{"formula": "strontium orthogermanate", "sg": "Fddd", "xc": "rigid-ion Morse (force field)", "cell volume per atom [A^3/atom]": 16.6}
{"formula": "B8 Mn1 Re1", "sg": "P2/m", "xc": "SCAN+rVV10", "cell volume per atom [A^3/atom]": 7.7}
{"formula": "Ge1 Ru2 Si1", "sg": "P2₁", "case": "+2.4% biaxial strain in the (010) plane", "xc": "r2SCAN+rVV10", "cell volume per atom [A^3/atom]": 14.0}
{"formula": "Au2 Fe1 In1", "sg": "Pmmm", "case": "+3% uniaxial strain along [100]", "xc": "HSE03", "cell volume per atom [A^3/atom]": 17.8}
{"formula": "Hg2 S7 Zn5", "sg": "I4̄m2", "case": "-3% biaxial strain in the (001) plane", "xc": "r2SCAN", "cell volume per atom [A^3/atom]": 20.7}
{"formula": "Mo5 Nb2", "sg": "C2/m", "xc": "PBEsol", "cell volume per atom [A^3/atom]": 15.9}
{"formula": "Ag2 Pt6 Zn1", "sg": "Fmmm", "case": "+1.2% biaxial strain in the (001) plane", "xc": "HISS", "cell volume per atom [A^3/atom]": 15.5}
{"formula": "MgCdGe", "sg": "F-43m", "xc": "HISS", "cell volume per atom [A^3/atom]": 21.8}
{"formula": "C4 Ho2 Mn5", "sg": "Fmmm", "xc": "PBE", "cell volume per atom [A^3/atom]": 11.1}
{"formula": "Ti3Pd3GeSi2", "sg": "Imm2", "xc": "TPSS", "cell volume per atom [A^3/atom]": 16.8}
{"formula": "Cd3 S1 Se3 Sn1", "sg": "Cm", "xc": "r2SCAN", "cell volume per atom [A^3/atom]": 23.3}
{"formula": "Pb1 Te4 Zn3", "sg": "R3m", "xc": "PET-OMAD-S (machine-learned potential)", "cell volume per atom [A^3/atom]": 31.6}
{"formula": "Bi2 Co1 Cu4 Ni5", "sg": "Cm", "xc": "PBEsol", "cell volume per atom [A^3/atom]": 13.1}
{"formula": "FeCoPt5", "sg": "R3m", "xc": "EAM (force field)", "cell volume per atom [A^3/atom]": 13.8}
{"formula": "Cd7 S5 Se1 Te1", "sg": "R3m", "case": "at 4.5 GPa", "xc": "MACE-MPA-0 (machine-learned potential)", "cell volume per atom [A^3/atom]": 21.0}
{"formula": "C1 Co1 Fe1 Si2 Y2", "sg": "Cm", "xc": "r2SCAN", "cell volume per atom [A^3/atom]": 15.2}
{"formula": "RbTaP2O8", "sg": "C2/m", "xc": "SCAN", "cell volume per atom [A^3/atom]": 15.6}
{"formula": "Mg1 S4 Ta2", "sg": "Pnnm", "xc": "r2SCAN", "cell volume per atom [A^3/atom]": 17.9}
{"formula": "Ba2 Ce1 O6 Pu1", "sg": "Fm3̄m", "xc": "CHGNet 0.3.0+D3(BJ) (machine-learned potential)", "cell volume per atom [A^3/atom]": 17.1}
{"formula": "C₁₂H₈N₂Te₄", "sg": "P1̄", "xc": "r2SCAN+D3(BJ)", "cell volume per atom [A^3/atom]": 12.9}
{"formula": "Pd2Ge", "sg": "P63/mmc", "xc": "PBEsol", "cell volume per atom [A^3/atom]": 14.6}
{"formula": "CsAgZnSe2", "sg": "Cmme", "xc": "PBEsol", "cell volume per atom [A^3/atom]": 28.1}
{"formula": "Hf2Ir2CoNiAl2", "sg": "P-4m2", "case": "-1% uniaxial strain along [100]", "xc": "r2SCAN", "cell volume per atom [A^3/atom]": 14.7}
{"formula": "C1 Fe1 Ga1 Zr2", "sg": "P4/mmm", "xc": "r2SCAN+rVV10", "remark": "not the ground state", "cell volume per atom [A^3/atom]": 15.7}
{"formula": "Cs2CuAuI6", "sg": "I4/mmm", "xc": "HSE06", "cell volume per atom [A^3/atom]": 43.3}
{"formula": "S5 Se1 Sn2 Ti1", "sg": "Cm", "xc": "rev-vdW-DF2", "cell volume per atom [A^3/atom]": 22.5}
{"formula": "Sn6Ge7C3", "sg": "Pm", "xc": "PBEsol", "cell volume per atom [A^3/atom]": 23.9}
{"formula": "Sr3MnBi2O9", "sg": "P-3m1", "xc": "HSE06", "cell volume per atom [A^3/atom]": 14.0}
{"formula": "rocksalt germanium monosulfide", "lab value": "GeS (Pnma): volume = 20.54 Å³/atom (diffraction)", "xc": "PBEsol", "cell volume per atom [A^3/atom]": 19.0}
{"formula": "Cu2 Ge1 Sb2 Si1 Zr2", "sg": "P4̄m2", "xc": "PET-OMat-S (machine-learned potential)", "cell volume per atom [A^3/atom]": 18.6}
{"formula": "C2 Mo2 N3 Ti3", "sg": "R3m", "case": "at 5 GPa", "xc": "r2SCAN", "cell volume per atom [A^3/atom]": 9.7}
{"formula": "P1 Ti2", "sg": "Pnma", "lab value": "P1 Ti2 (P-62m): volume = 14.75 Å³/atom (diffraction)", "xc": "r2SCAN", "cell volume per atom [A^3/atom]": 14.7}